Compound	Symmetry	Case	experiment	Method	Remark	Result
monoclinic Sn₃GeO₈	No. 12	-0.8% uniaxial strain along [010]	-	GLLB-SC	-	computed band gap E_g 2.99 eV
trigonal tellurium	-	at 3 GPa	Te (P3221) at ambient pressure: highest zone-centre phonon 141 cm⁻¹ (Raman at room temperature)	PBE+D3(BJ)	without LO-TO splitting	highest phonon wavenumber at q = 0 (without LO–TO splitting) 129 cm^-1
InPbSi	P63/mmc	on the lattice of LiPbSi	-	DFT-PBE	-	density of states within about 0.2 eV of the Fermi energy 0.474 states/eV per atom
monoclinic CSi₇	No. 8	-0.75% biaxial strain in the (001) plane	-	DFT-PBE	-	density of states within about 0.2 eV of the Fermi energy 0.045 states/eV per atom
SnMgO₂	-	two-dimensional structure, -1% biaxial strain in its plane	-	DFT-PBEsol	-	electron affinity 3.04 eV
rhombohedral Co₃SeSn₂Te	No. 160	-	-	PET-OMat-S (machine-learned potential)	-	cell volume per atom 17.9 Å3/atom
monoclinic GaAl₄BN₆	No. 8	-	-	DFT-PBE	-	length of lattice vector a 11.26 Å; unit-cell parameter b 3.066 Å; unit cell dimension c 7.209 Å; volumetric mass density 3.761 g/cm³; nearest-neighbor distance averaged over all atoms 1.796 Å; lattice angle β of the conventional cell 104.7 degrees
hexagonal CoBC	No. 187	-	-	DFT-PBE	-	formation energy from the elements 0.31 eV/atom